Calculated properties

| crystal | space group | method | calculated band gap [eV] | measured |
|---|---|---|---|---|
| zinc blende copper(I) bromide | - | DD-r2SCANH with spin-orbit coupling | 2.63 | band gap 2.96 eV (sphalerite, 298 K) |
| LiTaMoO6 | Pbcn | r2SCAN | 2.79 | - |
| SnZnS$_{2}$ | Pnma | r2SCAN | 1.72 | - |
| InCsF$_{4}$ | P4/mbm | r2SCAN | 5.26 | - |
| HfHgF$_{6}$ | R$\bar{3}$ | r2SCAN | 4.22 | - |
| BeTc$_{2}$ | I4/mmm | r2SCAN | 0.00 | - |
| K2AuSb | Cmcm | GW (G0W0 from r2SCAN) | 1.87 | - |
| K2LuSbSe4 | P2/m | HSE06 | 1.94 | - |
| corundum (alumina) | - | an optimally tuned hybrid | 9.91 | band gap 9.0 eV |
| HgBaO$_{2}$ | Pnnm | HSE06 | 3.96 | - |
| Cd$_{2}$BaSb$_{2}$ | P$\bar{3}$m1 | HSE06 | 0.53 | - |
| BiSrO$_{2}$Br | Cmcm | HSE06 | 4.31 | - |